Calculated properties

* BaHgSe2 [Pca21], (010) surface: r2SCAN+rVV10 γ_surf 0.45 J m-2
* triclinic Au1 F47 Sb16 [P1]: optB86b-vdW theoretical density 4.82 g cm⁻³, energy above the lowest-energy combination of other phases 31 meV atom⁻¹
* hexagonal In3 La1 O9 Y2 [P6_3cm]: DFT-r2SCAN cell volume per atom 14.5 A^3/atom
* monoclinic O7 P2 V1 [C2/c]: DFT-r2SCAN cell volume per atom 12.1 A^3/atom; vs experimental value: volume = 12.21 Å³/atom (diffraction)
* NaCl-type LiBr: r2SCAN+rVV10 net magnetization 0.00 μB per atom
* CrB-type CaSi, (010) surface plane: DFT-r2SCAN (remark: on (010), nearest to Ca and Si) dissociative adsorption barrier of gas-phase NH3 (r2SCAN) 0.11 eV, E_a(NH3* dissociation, r2SCAN) 0.80 eV, transition-state (TS) energy for NH3 splitting at the r2SCAN level 0.11 eV, r²SCAN co-adsorption energy of adjacent NH3 fragments -0.57 eV
* YScS3 [Cmcm]: DFT-r2SCAN formation energy -2.30 eV/atom
* rhombohedral Hf5 N9 Y6 [R3m]: DFT-r2SCAN cell volume per atom 14.5 A^3/atom
* monoclinic I1 O1 Sc1 [P2_1/c]: DFT-HSE06 net magnetization 0.00 μB per atom
* tetragonal Be1 Hg1 Te2 [I-42d], hydrogen at an interstitial site (H_{i}): r2SCAN+rVV10, against HSE06's band edges donor CTL below the CB minimum 0.96 eV, E_A − E_V 0.94 eV, deepest defect level measured from the nearest band edge 0.94 eV, E_f(H_i⁺, E_F = E_VBM) 1.12 eV
* B1 MnO: r2SCAN+U net magnetization 0.00 μB per atom
* Zn3TiGe2O9 [P-3]: DD-r2SCANH with spin-orbit coupling DD-r²SCANH direct–fundamental gap difference E_g,dir − E_g 0.08 eV
* TlBiO3 [Pcca]: DFT-HSE06 calculated direct gap E_g^dir 1.75 eV
* Na2Li2ZnTeO6 [Fddd], (001) surface: DFT-r2SCAN γ_surf 0.44 J m-2
* orthorhombic Mo1 S3 Se3 W2 [Cmc2_1]: DFT-HSE06 calculated direct gap E_g^dir 1.51 eV
* monoclinic La2Cm4O11 [P2_1/c]: DFT-r2SCAN maximum on-site magnetic moment 6.02 μB, spontaneous magnetization 1.11 T, unsigned degree of spin polarisation at E_F 100 %, magnetic energy difference ΔE = E_other − E_FM (lowest-energy other order) 18 meV per magnetic atom
* orthorhombic P2 S1 Se1 Si2 Ti1 [Pnma]: DFT-r2SCAN formation energy -0.70 eV/atom
* rhombohedral Hg1 S1 Se1 Zn1 [R3m], phosphorus on the sulfur site (PS): the study of a defect (r2SCAN+rVV10, against HSE06's band edges) E_f(defect) at E_F = (E_V + E_C)/2 for the most favorable chemical potentials 0.83 eV
* inverse trirutile Cr2WO6 [P42/mnm]: DFT-HSE06 calculated direct gap E_g^dir 3.08 eV, calculated band-gap energy (incl. SOC) 2.82 eV
* trigonal Ag4 La1 S8 Sc3 [P3m1]: DFT-r2SCAN cell volume per atom 22.1 A^3/atom
* orthorhombic Br1 Ge5 Y3 [Pmmn]: DFT-PBEsol cell volume per atom 21.3 A^3/atom
* monoclinic C9 Sc4 V7 [Cm], (401) surface plane: DFT-r2SCAN γ_surf 1.71 J m-2
* orthorhombic Co1 Fe1 Ge1 Sb1 Ta2 [I2_12_12_1], (110) surface plane, no spin: r2SCAN+rVV10 γ_surf 2.87 J m-2
* rhombohedral Ag21 B1 Cu3 O32 Si7 [R3]: DFT-r2SCAN net magnetization 0.14 μB per atom